Simulation summary

K2HgSiTe4 (P42/mcm, tetragonal), P-42m ordering, 0% unlike pairs by HSE12 -> calculated E_gap 0.83 eV
KBe2BO3F2 (R-3c, rhombohedral) by r²SCAN -> calculated E_gap 6.97 eV [experiment: KBe2BO3F2 (R32): optical gap = 8.43 eV (UV absorption edge)]
double perovskite strontium aluminum niobate by M06-2X -> calculated E_gap 7.98 eV
ordered Cd0.25Hg0.75Se0.75Te0.25 (Amm2, orthorhombic) by r²SCAN -> calculated E_gap 0.00 eV
CaC2N2S2 (C2/c) by B3LYP -> calculated E_gap 4.97 eV
ordered MgHf0.5Zr0.5IrGa (P-4m2, tetragonal) by HSE06 -> calculated E_gap 0.00 eV
ordered Mg0.75Zn0.25S0.25Te0.75 (R3m, rhombohedral) by HSE06 -> calculated E_gap 2.47 eV
EuPd2Si2 (P4/nmm, tetragonal) by HSE06 -> calculated E_gap 0.00 eV